DFT results

Q: What does DFT-PBEsol give for monoclinic MgP2O6 (space group No. 12) (remark: doubtful)?
A: The hole mass (harmonic mean over directions) is 1.914 m_e.

Task: estimate the BEEF-vdW result for cubic Ta3Ni (space group No. 223).
Answer: volume 16.6 Å³/atom

Q: What does WC give for tetragonal MgZnS2 (space group No. 122)?
A: The calculated band gap is 2.81 eV.

Task: estimate the rVV10 result for monoclinic BiSb3STe5 (space group No. 6) (+2.4% uniaxial deformation along [001], cell otherwise fixed) (remark: doubtful: differences from other cells or methods may come from unequal k-meshes, smearings or other settings).
Answer: lowest optical phonon at the zone centre (negative if imaginary) 30.67 cm⁻¹

Task: estimate the DFT-r2SCAN result for hexagonal MoN2 (space group No. 194).
Answer: calculated band gap 1.24 eV

Q: What does DFT-PBEsol give for Al5P3Sb2 (space group I-4m2)?
A: The hole mass (harmonic mean over directions) is 0.260 m_e, the shear modulus (Hill average) is 36.96 GPa, the Young's modulus (Hill average) is 94.47 GPa, the elastic constant C11 is 129.6 GPa and the elastic constant C12 is 31.07 GPa.

Task: estimate the PBEsol+D3(BJ) result for tetragonal SnPb2CGe2 (space group No. 119) ([001], [110] shear strain component = +3.6%).
Answer: calculated band gap 0.00 eV

Task: estimate the PET-OMAD-S (machine-learned potential) result for SrScRu2Ge2 (space group P4mm).
Answer: bulk modulus 60 GPa

Task: estimate the r²SCAN+SOC result for Ba2MgAu (space group P4/mmm).
Answer: density of states within about 0.2 eV of the Fermi level 0.931 states/eV per atom and mean Fermi velocity 3.956 10⁵ m/s

Q: What does DFT (LDA) give for hexagonal In2GaAlO6 (space group No. 187)?
A: The electron effective mass is 0.23 m_e.

Q: What does MACE-MPA-0 (machine-learned potential) give for Ga2O3 (space group Pbcn) (-2% uniaxial strain along [001]) (remark: without LO-TO splitting)?
A: The highest zone-center phonon is 704 cm-1.
Experimentally, unstrained Ga2O3 (β, C2/m) has a highest zone-centre phonon of 766.7 cm⁻¹ (298 K, Ag(10), highest Raman-active mode).

Task: estimate the PBEsol+SOC result for tetragonal Ag5Co (space group No. 123).
Answer: density of states within about 0.4 eV of the Fermi level 0.660 states/eV per atom, largest spin moment on one atom 1.715 μB and largest orbital moment on one atom, in size 0.138 μB

Q: What does DFT-r2SCAN give for foordite SnNb2O6 (biaxially strained by -1.5% in the (001) plane)?
A: The energy relative to the unstrained cell is 4.289 meV/atom and the mean in-plane stress, positive in tension is -3.564 GPa.

Task: estimate the HSE06+BSE result for rutile-type SiO2 (-3% uniaxial deformation along [100], cell otherwise fixed).
Answer: refractive index at 589 nm with excitons 1.843
Measurements on unstrained SiO2 (stishovite, P42/mnm) find a refractive index of 1.799 (at 589 nm, single value).

Q: What does MS0 give for α-GeTe (uniaxially strained by +3% along [11-20])?
A: The energy relative to the unstrained cell is 6.284 meV/atom and the uniaxial stress, positive in tension is 2.503 GPa.

Task: estimate the HISS result for hexagonal CaO (space group No. 194) (biaxially strained by +1.5% in the (0001) plane).
Answer: calculated smallest direct gap 5.798 eV
Experimentally, unstrained CaO (phase not stated) has a smallest direct gap of 6.93 eV (85 K, from exciton states).

Q: What does MS-B86bl give for rhombohedral MgZnO2 (space group No. 160) (biaxially strained by +3.6% in the (10-10) plane)?
A: The energy relative to the unstrained cell is 18.40 meV/atom and the mean in-plane stress, positive in tension is 6.263 GPa.

Q: What does DFT-HSE06 give for orthorhombic La4Se3O4 (space group No. 38) (biaxially strained by -2.4% in the (010) plane)?
A: The calculated smallest direct gap is 1.838 eV.
When unstrained La4Se3O4 (Amm2) is measured, the band gap is 1.89 eV (diffuse reflectance).

Q: What does rVV10 give for rhombohedral Mg3InAlS6 (space group No. 160)?
A: The calculated smallest direct gap is 0.551 eV.

Task: estimate the vdW-DF3-opt1 result for orthorhombic CuPdAg4 (space group No. 47).
Answer: formation energy 0.01 eV/atom

Q: What does DFT-r2SCAN give for Mg3Pb4S7 (space group R-3m) (+2.25% uniaxial strain along [0001], other dimensions held)?
A: The energy relative to the unstrained cell is 4.162 meV/atom and the uniaxial stress, positive in tension is 2.577 GPa.

Q: What does HSEsol give for hexagonal NaBeSb (space group No. 187)?
A: The calculated smallest direct gap is 1.940 eV.

Q: What does r²SCAN+rVV10 give for rhombohedral LuLaO2 (space group No. 166) (remark: doubtful)?
A: The mean Fermi velocity is 4.788 10⁵ m/s.

Task: estimate the r²SCAN-L result for hexagonal diamond Sn (space group P63/mmc).
Answer: volume 35.6 Å³/atom
Measurements on Sn (I41/amd) find a volume of 27.05 Å³/atom (diffraction).

Task: estimate the v2-sregTM result for NiAs-type VP (atoms initially in the NiAs-type arrangement) (remark: doubtful).
Answer: mean Fermi velocity 2.418 10⁵ m/s

Task: estimate the MACE-MPA-0 (machine-learned potential) result for pyrite PtN2 (uniaxially strained by +1.5% along [001]).
Answer: energy relative to the unstrained cell 2.862 meV/atom and uniaxial stress, positive in tension 6.183 GPa

Task: estimate the DFT-PBEsol result for trigonal Hg2Zn4Se3Te3 (space group No. 156).
Answer: calculated band gap 0.00 eV

Q: What does DFT (LDA) give for BeCdZn2S4 (space group I-42m)?
A: The electron effective mass is 0.21 m_e.

Q: What does DFT-HSE06 give for tetragonal CsLiHgSe2 (space group No. 119)?
A: The lattice constant a is 4.412 Å, the lattice constant c is 14.89 Å, the density is 5.708 g/cm³ and the mean distance to the nearest neighbour is 2.913 Å.

Task: estimate the PET-OMAD-S (machine-learned potential) result for cubic Sc3BSn (space group No. 221).
Answer: bulk modulus 84 GPa

Task: estimate the CHGNet 0.3.0 (machine-learned potential) result for Ca2Co3Au (space group R-3m) (-1% biaxial strain in the (10-10) plane).
Answer: energy relative to the unstrained cell 1.336 meV/atom and mean in-plane stress, positive in tension -1.270 GPa

Task: estimate the PET-OMat-S (machine-learned potential) result for Pb5SSe3Te (space group I4mm) (-0.75% uniaxial strain along [001]) (remark: without LO-TO splitting).
Answer: highest zone-center phonon 186 cm-1